Calculated properties

MoCrAl [I4mm] by PBE => computed band gap 0.00 eV
BaSrZrTiO6 [Pmm2, orthorhombic], +3% equibiaxial strain in (001) by rSCAN => computed band gap 2.61 eV
TaMoSe4, 2D slab, uniaxially strained in-plane by +1%, normal to a shortest lattice vector by PBEsol => computed band gap 0.00 eV
ZnO [F-43m, cubic] by LDA => computed band gap 0.56 eV [expt.: band gap = 3.27 eV (zinc blende)]
TiWAl2 [Pmmm, orthorhombic], sheared by +2.25% between the [001] and [010] axes by PBE => computed band gap 0.00 eV
Mg2AuIn [Pmm2, orthorhombic], +2% equibiaxial strain in (010) by LAK => computed band gap 0.00 eV
RbLaTa2O7 [P4/mmm], +2% biaxial strain in the (110) plane by revPBE => computed band gap 2.26 eV [expt.: unstrained RbLaTa2O7 (P4/mmm): band gap = 3.88 eV (powder, diffuse reflectance)]
PbI2, 2D slab by LDA => computed band gap 2.37 eV
MoW3S2Se6, 2D slab, strained -1.5% along both in-plane axes by HSE06@PBE => computed band gap 2.08 eV
Al4P2BiSb [Pmm2, orthorhombic] by PBEsol => computed band gap 0.15 eV
InGa3N4 [P3m1, trigonal] by HSE06@PBE => computed band gap 1.85 eV [expt.: In0.25Ga0.75N (alloy, wurtzite, P63mc): band gap = 2.71 eV (film, spectroscopic ellipsometry)]
beta-TeO3 by GW (G0W0 from PBE) => computed band gap 2.44 eV [expt.: band gap = 3.25 eV (VF3-type rhombohedral (phase I, beta-TeO3), powder)]
TiSiC2 [P63mc, hexagonal] by GW (G0W0 from PBE) => computed band gap 1.62 eV
Ru2Al3 [P63/mmc, hexagonal] by PW91 => computed band gap 0.00 eV
MgO [P42/mnm, tetragonal] by LDA => computed band gap 3.37 eV [expt.: MgO (Fm-3m): band gap = 7.83 eV]
GaAl2N3 [Cm], Cm order with 44% unlike pairs by r2SCAN => computed band gap 3.68 eV [expt.: GaAl2N3 (alloy, P63mc): band gap = 4.87 eV (film, optical transmittance and reflectance)]